Simulation summary

[DFT (PBE)] LiAg, (110) film, about 11 Å thick, with Mn for the outermost Li: net magnetization = 0.86 Bohr magnetons per atom
[r²SCAN+rVV10] Al5BN6 (P-62m, #189): bulk elastic modulus = 108 GPa
[PBE+D3(BJ)] InS (P63/mmc, #194): average volume per atom = 26.1 Å³/atom; vs measured: InS (Pnnm): volume = 23.29 Å³/atom (diffraction)
[DFT (PBE)] ordered KMg0.5Zn0.5F3 (I4/mmm, #139), cesium substituting for potassium, 1 in 6: a-axis length = 5.829 Å, c-axis length = 8.237 Å, doped-site bond distance d_avg, averaged over the 12 nearest neighbours = 2.967 Å, relative change in volume per atom = 2.342 %
[vdW-DF-cx] PdNi3Si4 (Pm), Zn substituting for Ni (site 3 of 3), 16.7% Zn: DOS within ~0.4 eV of E_F = 0.328 states/eV per atom
[PBE+D3(BJ)] W2SSe3 (Pmn21), neutral Se vacancy (site 3 of 3), 24-atom cell, from the pure elements: formation energy = 3.03 eV
[DFT (PBE)] ordered GaSb0.2P0.6As0.2 (P1, #1): ΔE_f = -0.33 eV/atom
[rev-vdW-DF2] C (Fmmm, #69), 2D form, 3 layers: cleaving energy = 0.39 J/m^2
[DFT (LDA)] Na2LiSb (P63mc, #186): ΔE_f = -0.50 eV/atom
[DFT (PBEsol)] (11-20)-oriented InGaZnO4 surface (R3m, #160), 8.3 Å film: average distance from each atom to its closest neighbor = 1.946 Å, slab thickness between the outermost nuclei = 6.841 Å, shortest interatomic distance = 1.850 Å
[DFT (LDA)] Be3Cu (C2/m, #12): DOS within ~0.2 eV of E_F = 0.156 states/eV per atom
[DFT (LDA)] BiSb5Te9 (Cm), sheet, 1 layer: ionisation energy = 5.25 eV
[HSEsol] 2H-ScCuO2 (P63/mmc), (11-20) surface, 4.8 Å film: calculated E_g (direct) = 3.271 eV; vs measured: bulk ScCuO2 (3-layer polytype, R-3m): optical gap = 3.88 eV (powder, UV-vis absorption spectra)
[PBE+D3(BJ)] TiMo2TaS8 (Pmm2, #25), neutral molybdenum-site vacancy (site 2 of 2), 24-atom cell, from the pure elements: formation energy = 5.54 eV
[DFT (PBEsol)] Co, (110) film, about 9 Å thick, with Cu for the outermost Co: net magnetization = 1.15 Bohr magnetons per atom
[PET-OMat-S (machine-learned potential)] MnSe (R-3m, #166), neutral manganese-site vacancy, 28-atom cell, Se-rich: formation energy = -1.16 eV
[DFT (PBEsol)] Ti2Zn5Rh (I4/mmm): DOS within ~0.4 eV of E_F = 0.800 states/eV per atom
[DFT (PBEsol)] ordered Hf0.5Zr0.5 (P-6m2, #187), under +2% of biaxial strain in the (0001) plane: a-axis length = 3.232 Å, c-axis length = 4.993 Å
[DFT (PBEsol)] ordered Ta0.25Nb0.75As0.25P0.75 (Pmm2, #25): a-axis length = 3.333 Å, lattice constant b = 3.358 Å, c-axis length = 11.37 Å
[PET-OMat-S (machine-learned potential)] ordered ZnSn0.5Si0.5O3 (R3, #146), indium substituting for zinc (3-fold site), 1 in 8: substitution energy = 0.84 eV
[PET-OMat-S (machine-learned potential)] ordered La6Al0.5Ga0.5As (I4/mmm, #139): ΔE_f = -0.38 eV/atom
[DFT (PBE)] WO3 (Pm-3m): a-axis length = 3.824 Å; vs measured: a = 3.772 Å (powder)
[hybrid DFT (HSE06)] (11-20)-oriented Na6SbBi surface (P-6m2, #187), 5.4 Å film: calculated E_g (direct) = 0.801 eV
[HSE06+D3(BJ)] (11-20)-oriented CuPt-ordered InSb0.5As0.5 surface (R3m, #160), 9.1 Å film: ionisation energy = 5.09 eV
[DFT (PBE)] beta-Si3N4 (P63/m, #176): calculated E_gap = 4.21 eV; vs measured: Si3N4 (amorphous): band gap = 5.0 eV (stoichiometric)
[r²SCAN+rVV10] LaOI (P4/nmm, #129): calculated E_gap = 3.73 eV; vs measured: optical gap = 4.82 eV (powder, diffuse reflectance edge)
[DFT (PBEsol)] ordered In0.6Ga0.4P0.6As0.4 (Imm2, #44): lowest zone-center optical phonon frequency (negative if imaginary) = 41.81 cm^-1
[DFT (PBE)] ordered Hf0.25Ti0.75O2 (Pm, #6): a-axis length = 6.092 Å, lattice constant b = 3.836 Å, c-axis length = 9.203 Å
[revPBE+D3(BJ)] Li2Ag2SO (Immm, #71) (remark: doubtful: it includes the strain energy of another functional's geometry): mixing energy relative to LiAgO and LiAgS in the I4/mmm structure = 3.357 meV per atom
[DFT (r2SCAN)] WMoN (I-4m2, #119), neutral nitrogen-site vacancy (next to 2 Mo and 4 W), 30-atom cell: mean outward NN displacement Δr around the defect = -0.104 Å, largest displacement of a host atom = 0.171 Å
[DFT (r2SCAN)] A15 Ti3Ir: DOS within ~0.4 eV of E_F = 1.144 states/eV per atom
[DFT (PBE)] Hf3ZrCN3 (R3m, #160): DOS within ~0.4 eV of E_F = 0.281 states/eV per atom